Computed values

At the GGA-PBE level, CNNi8 (Fm-3m, No. 225) shows a cell volume per atom of 10 Å³/atom.
At the MACE-MPA-0+D3(BJ) (machine-learned potential) level, BrHg (I4/mmm, No. 139) (-0.8% uniaxial strain along [100]) shows a cell volume per atom of 32 Å³/atom. Experimentally, unstrained BrHg (I4/mmm) has a volume of 30.00 Å³/atom (diffraction).
According to LDA, β-CuGaO2 has a cell volume per atom of 11 Å³/atom. As measured, it has a volume of 11.90 Å³/atom (293 K, diffraction).
At the GGA-PBEsol level, GeO8Si3 (P321, No. 150) (-1% biaxial strain in the (0001) plane) shows a cell volume per atom of 16 Å³/atom.
According to MACE-MPA-0 (machine-learned potential), GeNi4Si (P-6m2, No. 187) has a cell volume per atom of 11 Å³/atom.
At the SevenNet-l3i5 (machine-learned potential) level, Cd4Te3Se (P-43m) (+1% biaxial strain in the (111) plane) shows a cell volume per atom of 35 Å³/atom.
According to PET-OMAD-S (machine-learned potential), AsCu6S8Sb (Pm, No. 6) (-1.2% biaxial strain in the (100) plane) has a cell volume per atom of 18 Å³/atom.
At the r²SCAN level, GeSn5N8 (F-43m) shows a cell volume per atom of 13 Å³/atom.
According to GGA-PBE, B2CoFe (Amm2, No. 38) (-2% uniaxial strain along [100]) has a cell volume per atom of 8 Å³/atom.
According to WC, Ni (Im-3m, No. 229) (at 4.5 GPa) has a cell volume per atom of 10 Å³/atom. Experimentally, Ni (Fm-3m) at ambient pressure has a volume of 10.94 Å³/atom (diffraction).
According to GGA-PBEsol, Au2In3PdSn6 (Cm, No. 8) (+1.5% biaxial strain in the (100) plane) has a cell volume per atom of 25 Å³/atom.
At the GGA-PBEsol level, Ge5N8Si (R-3m, No. 166) (-2.4% uniaxial strain along [1-100]) shows a cell volume per atom of 10 Å³/atom.